Computed values

At the DFT (PBEsol) level, Sc2Bi3Sb3S12 [R3] shows an average electron effective mass of 0.62 m_e. According to DFT (r2SCAN), the Pt-Cu compound Pt2Cu3 [#166] (under biaxial strain of +1.2% in the (0001) plane) has an out-of-plane strain normal to (0001) of -1.084 %. At the MACE-MPA-0 (machine-learned potential) level, B2 zirconium cobalt (remark: not the ground state) shows a V/N of 16 Å3/atom. Experiment gives it a volume of 16.09 Å³/atom (diffraction). According to HLE17, Hg2CdS2Se [#5] has a harmonic average of the effective mass of holes over crystal directions of 1.061 m_e. At the r²SCAN+D3(BJ)-ATM level, CsRb4I4Cl [Immm] shows an average electron effective mass of 0.37 m_e. According to DFT (r2SCAN), Sn3In3Sr2BaH3 [#146] has a harmonic average of the effective mass of holes over crystal directions of 0.089 m_e, a maximum phonon frequency at Γ (simulation cell) of 1120 cm^-1 and a mixing enthalpy with respect to P3m1 BaInSnH and P3m1 SrInSnH of 0.502 meV/atom. According to DFT (r2SCAN), the Ni-Zn-Ga compound NiZnGa [#131] has a phonon-limited basal-plane resistivity at 300 K of 6.105 micro-ohm cm, a phonon-limited resistivity along the c axis at 300 K of 10.02 micro-ohm cm, a λ_e-ph of 0.247 and an electron mean free path (EMFP) at 300 K of 15.96 nm. At the DFT (PBEsol) level, the Ti-Pt compound Ti2Pt [#139] shows a V/N of 16 Å3/atom. According to r²SCAN+D3(BJ)-ATM+SOC, rubidium cadmium yttrium fluoride (RbCdYF6) [#149] has a formation energy from the elements of -3.4 eV/atom. At the SCAN level, scandium hafnium nitride (ScHfN2) [#194] (remark: doubtful: it includes the strain energy of another functional's geometry) shows a ΔE (vs. P4/mmm phase) of 85.88 meV/atom. At the PBEsol+DMFT level, TiAl3-type Ga3Nb (uniaxially strained by -0.8% along [001]) shows a long-time d-shell moment in the paramagnet (maximum over sites) of 0.065 μ_B, an instantaneous d-shell moment (maximum over sites) of 1.712 μ_B and a quasiparticle mass renormalisation of 1.084. At the optB88-vdW level, potassium strontium cadmium chloride (K2SrCdCl6) [#225] (remark: without LO-TO splitting) shows an ω_max(Γ) of 297 cm^-1. At the hybrid DFT (HSE06) level, magnesium silver indium telluride (MgAgInTe3) [#8] (lattice parameters set to MgAgGaTe3 values) shows a wavenumber of the lowest-lying optical phonon at the Brillouin zone centre (negative if imaginary) of 24.42 cm^-1. At the revTPSS level, the Sr-Ag-Al compound Sr2AgAl [#225] shows a formation energy from the elements of -0.1 eV/atom. At the SevenNet-0 (machine-learned potential) level, SnSbO2I [#107] (remark: without LO-TO splitting) shows an ω_max(Γ) of 409 cm^-1. According to DFT (r2SCAN), LaSi4Ge [Cm] has an average bond length from Ge to its 3 closest atoms of 2.511 Å and an average bond length from Si to its 3 closest atoms of 2.520 Å.